Experimentally, ZrC (Fm-3m) has a shear modulus of 170 GPa (cubic, 293 K, polycrystal average from single-crystal data), a Young's modulus of 410 GPa (cubic), a Poisson's ratio of 0.2 (single crystal, 298 K), a C11 of 472 GPa (cubic, single crystal, 298 K) and a C12 of 98.7 GPa (single crystal, 298 K, carbon-deficient, ZrC0.89 to ZrC0.94). Within HSE06+D3, rock-salt ZrC (space group Fm-3m) is found to have an isotropic shear modulus of 195 GPa, an isotropic Young's modulus of 464 GPa, an isotropic Poisson's ratio of 0.193, an elastic constant C11 of 546 GPa, an elastic constant C12 of 105 GPa and an elastic constant C13 of 105 GPa. Within rev-vdW-DF2, lithium lutetium fluoride (space group I41/a) is found to have an isotropic shear modulus of 34.5 GPa, an isotropic Young's modulus of 91.5 GPa, an isotropic Poisson's ratio of 0.325, an elastic constant C11 of 130 GPa, an elastic constant C12 of 54.5 GPa and an elastic constant C13 of 63.6 GPa. Experimentally, SiC (F-43m) has a shear modulus of 191 GPa (β), a Young's modulus of 450 GPa (polycrystal, CVD, average of commercial grades), a Poisson's ratio of 0.16 (beta, ceramic, sintered, about 93% dense), a C11 of 390 GPa (cubic) and a C12 of 132 GPa (give or take 10). beta-silicon carbide was studied in r2SCAN+D4, where its isotropic shear modulus equals 205 GPa, its isotropic Young's modulus equals 473 GPa, its isotropic Poisson's ratio equals 0.157, its elastic constant C11 equals 416 GPa, its elastic constant C12 equals 137 GPa and its elastic constant C13 equals 137 GPa. Within optB86b-vdW, α-NiS (space group P63/mmc) is found to have an isotropic shear modulus of 19.0 GPa, an isotropic Young's modulus of 54.5 GPa, an isotropic Poisson's ratio of 0.437, an elastic constant C11 of 184 GPa, an elastic constant C12 of 146 GPa and an elastic constant C13 of 105 GPa. As measured, K (Im-3m) has a shear modulus of 1.3 GPa (bcc), a Young's modulus of 3.53 GPa (bcc), a Poisson's ratio of 0.35 (bcc), a C11 of 3.7 GPa (bcc, single crystal, 298 K) and a C12 of 3.14 GPa (A2, single crystal, 298 K, adiabatic). potassium (space group Im-3m) was studied in HSE06+D3, where its isotropic shear modulus equals 1.66 GPa, its isotropic Young's modulus equals 4.42 GPa, its isotropic Poisson's ratio equals 0.327, its elastic constant C11 equals 5.0 GPa, its elastic constant C12 equals 3.9 GPa and its elastic constant C13 equals 3.9 GPa. Experimentally, Mg2SiO4 (Pnma) has a shear modulus of 81 GPa (olivine, 298 K), a Young's modulus of 201 GPa (orthorhombic, polycrystal, 293 K, isotropic average from single-crystal data) and a Poisson's ratio of 0.239 (orthorhombic, 293 K, polycrystal average from single-crystal data). Within rev-vdW-DF2, alpha-magnesium orthosilicate is found to have an isotropic shear modulus of 78.1 GPa, an isotropic Young's modulus of 194 GPa, an isotropic Poisson's ratio of 0.238, an elastic constant C11 of 193 GPa, an elastic constant C12 of 69.0 GPa and an elastic constant C13 of 64.5 GPa. As measured, Ti5Si3 (P63/mcm) has a shear modulus of 96 GPa (single crystal, Hill average of elastic constants measured by resonance), a Young's modulus of 234 GPa (single crystal, Hill average of elastic constants measured by resonance), a Poisson's ratio of 0.22 (hexagonal D88 (Mn5Si3 type), single crystal, derived from measured single-crystal elastic constants), a C11 of 285 GPa (hexagonal Ti5Si3, 298 K) and a C66 of 89.3 GPa (single crystal, rectangular parallelepiped resonance). Within DFT-r2SCAN, Ti5Si3 (space group P63/mcm) is found to have an isotropic shear modulus of 102 GPa, an isotropic Young's modulus of 249 GPa, an isotropic Poisson's ratio of 0.219, an elastic constant C11 of 300 GPa and an elastic constant C66 of 91.8 GPa. KAl3(SO4)2(OH)6 (space group R-3m) was studied in PBE0, where its isotropic shear modulus equals 47.0 GPa, its isotropic Young's modulus equals 110 GPa, its isotropic Poisson's ratio equals 0.172, its elastic constant C11 equals 180 GPa, its elastic constant C12 equals 44.3 GPa and its elastic constant C13 equals 19.2 GPa. Measurements on NaCl (Fm-3m) find a shear modulus of 15 GPa (halite), a Young's modulus of 40 GPa (rock salt), a Poisson's ratio of 0.26 (single crystal, 300 K, isotropic average of handbook single-crystal elastic constants), a C11 of 48.7 GPa (cubic, single crystal, 298 K) and a C12 of 12.6 GPa (NaCl structure, 298 K, adiabatic). rock-salt NaCl (space group Fm-3m) was studied in LAK, where its isotropic shear modulus equals 18.8 GPa, its isotropic Young's modulus equals 47.1 GPa, its isotropic Poisson's ratio equals 0.254, its elastic constant C11 equals 70.2 GPa, its elastic constant C12 equals 12.9 GPa and its elastic constant C13 equals 12.9 GPa. delafossite palladium cobaltate was studied in DFT-PBEsol, where its isotropic shear modulus equals 91.1 GPa, its isotropic Young's modulus equals 242 GPa, its isotropic Poisson's ratio equals 0.327, its elastic constant C11 equals 339 GPa, its elastic constant C12 equals 138 GPa and its elastic constant C13 equals 158 GPa. chalcopyrite copper gallium diselenide was studied in optB88-vdW, where its isotropic shear modulus equals 27.2 GPa, its isotropic Young's modulus equals 71.2 GPa, its isotropic Poisson's ratio equals 0.306, its elastic constant C11 equals 83.9 GPa, its elastic constant C12 equals 50.1 GPa and its elastic constant C13 equals 49.8 GPa. Within DFT-PBE, orthorhombic LaGaO3 (space group Pnma) is found to have an isotropic shear modulus of 75.5 GPa, an isotropic Young's modulus of 195 GPa, an isotropic Poisson's ratio of 0.290, an elastic constant C11 of 223 GPa, an elastic constant C12 of 101 GPa and an elastic constant C13 of 101 GPa. perovskite O3TiY was studied in r2SCAN+D4, where its isotropic shear modulus equals 85.1 GPa, its isotropic Young's modulus equals 223 GPa, its isotropic Poisson's ratio equals 0.311, its elastic constant C11 equals 324 GPa, its elastic constant C12 equals 154 GPa and its elastic constant C13 equals 166 GPa. In the lab, RuAl (Pm-3m) shows a shear modulus of 106 GPa (polycrystal, experimental column of Table 8), a Young's modulus of 271 GPa (polycrystal, experimental column of Table 8) and a Poisson's ratio of 0.28 (polycrystal, experimental column of Table 8). B2 ruthenium aluminide was studied in optB86b-vdW, where its isotropic shear modulus equals 109 GPa, its isotropic Young's modulus equals 279 GPa, its isotropic Poisson's ratio equals 0.281, its elastic constant C11 equals 329 GPa, its elastic constant C12 equals 155 GPa and its elastic constant C13 equals 155 GPa. In experiments on BaSO4 (Pnma), the shear modulus is 23.8 GPa (barite, isotropic polycrystalline average), the Young's modulus is 57.8 GPa (barite, polycrystal, natural massive barite) and the Poisson's ratio is 0.31 (barite, isotropic polycrystalline average). Within DFT-PBEsol, BaSO4 (space group Pnma) is found to have an isotropic shear modulus of 14.5 GPa, an isotropic Young's modulus of 40.1 GPa, an isotropic Poisson's ratio of 0.384, an elastic constant C11 of 96.3 GPa, an elastic constant C12 of 49.2 GPa and an elastic constant C13 of 36.7 GPa. HfGeO4 (space group I41/a) was studied in PBE0, where its isotropic shear modulus equals 106 GPa, its isotropic Young's modulus equals 276 GPa, its isotropic Poisson's ratio equals 0.307, its elastic constant C11 equals 446 GPa, its elastic constant C12 equals 184 GPa and its elastic constant C13 equals 144 GPa. Experiment gives TiO2 (P42/mnm) a shear modulus of 111.6 GPa (Hill average of measured elastic constants), a Young's modulus of 283 GPa (rutile, ceramic), a Poisson's ratio of 0.28 (296 K, purity 99.6%, sample density 4.01 g/cm3), a C11 of 266 GPa (rutile, single crystal), a C12 of 177.96 GPa (rutile, single crystal, 298 K) and a C13 of 149 GPa (rutile, single crystal, 293 K). rutile titanium dioxide was studied in AM05, where its isotropic shear modulus equals 112 GPa, its isotropic Young's modulus equals 287 GPa, its isotropic Poisson's ratio equals 0.284, its elastic constant C11 equals 270 GPa, its elastic constant C12 equals 186 GPa and its elastic constant C13 equals 158 GPa. In the lab, CSTi2 (P63/mmc) shows a shear modulus of 128 GPa (hexagonal MAX phase, polycrystal, 298 K, sound velocities), a Young's modulus of 316 GPa (polycrystal) and a Poisson's ratio of 0.16 (211 MAX phase). H-phase CSTi2 was studied in B3LYP, where its isotropic shear modulus equals 125 GPa, its isotropic Young's modulus equals 305 GPa, its isotropic Poisson's ratio equals 0.218, its elastic constant C11 equals 324 GPa, its elastic constant C12 equals 115 GPa and its elastic constant C13 equals 93.9 GPa. As measured, KPb2Cl5 (P21/c) has a shear modulus of 11.1 GPa (monoclinic, G55 component) and a Young's modulus of 29.9 GPa (E1, approximate). potassium lead chloride (space group P21/c) was studied in DFT-r2SCAN (remark: it relaxed far from the starting structure), where its isotropic shear modulus equals 12.2 GPa, its isotropic Young's modulus equals 31.4 GPa, its elastic constant C11 equals 44.8 GPa, its elastic constant C12 equals 17.9 GPa, its elastic constant C13 equals 20.8 GPa and its elastic constant C33 equals 39.4 GPa. Within HSEsol, Bi4Si3O12 (space group I-43d) is found to have an isotropic shear modulus of 57.6 GPa, an isotropic Young's modulus of 134 GPa, an isotropic Poisson's ratio of 0.163, an elastic constant C11 of 147 GPa, an elastic constant C12 of 25.7 GPa and an elastic constant C13 of 25.7 GPa. Experiment gives SrO (Fm-3m) a shear modulus of 60.7 GPa (240 K, Hill average of single-crystal elastic constants), a Young's modulus of 142.3 GPa (300 K, Hill average of single-crystal elastic constants), a Poisson's ratio of 0.212 (300 K, Hill average of single-crystal elastic constants), a C11 of 172.6 GPa (single crystal, 200 K) and a C12 of 43.5 GPa (rock salt, single crystal). rock-salt SrO (space group Fm-3m) was studied in AM05, where its isotropic shear modulus equals 57.8 GPa, its isotropic Young's modulus equals 143 GPa, its isotropic Poisson's ratio equals 0.234, its elastic constant C11 equals 173 GPa, its elastic constant C12 equals 47.9 GPa and its elastic constant C13 equals 47.9 GPa. When Fe3Si (Fm-3m) is measured, the shear modulus is 88 GPa (experimental value quoted from Rausch and Kayser), the Young's modulus is 200 GPa (polycrystal, 293 K, flexural resonance), the C11 is 232 GPa (single crystal, 293 K, ultrasonic) and the C12 is 156 GPa (single crystal, 293 K, ultrasonic). Within revTPSS, triiron silicide (space group Fm-3m) is found to have an isotropic shear modulus of 117 GPa, an isotropic Young's modulus of 303 GPa, an isotropic Poisson's ratio of 0.290, an elastic constant C11 of 326 GPa, an elastic constant C12 of 197 GPa and an elastic constant C13 of 197 GPa. Measurements on AgGeYb (P-62m) find a C11 of 61.8 GPa (hexagonal, single crystal, 4.2 K, zero field, ultrasonic phase comparison). AgGeYb (space group P-62m) was studied in revPBE+D3, where its isotropic shear modulus equals 39.7 GPa, its isotropic Young's modulus equals 102 GPa, its isotropic Poisson's ratio equals 0.286, its elastic constant C11 equals 121 GPa, its elastic constant C12 equals 46.8 GPa and its elastic constant C13 equals 67.4 GPa. When MoN (P63mc) is measured, the shear modulus is 190 GPa (ultrasonic sound velocities). delta-molybdenum mononitride (space group P63mc) was studied in revPBE+D3, where its isotropic shear modulus equals 234 GPa, its isotropic Young's modulus equals 577 GPa, its isotropic Poisson's ratio equals 0.235, its elastic constant C11 equals 577 GPa, its elastic constant C12 equals 206 GPa and its elastic constant C13 equals 237 GPa.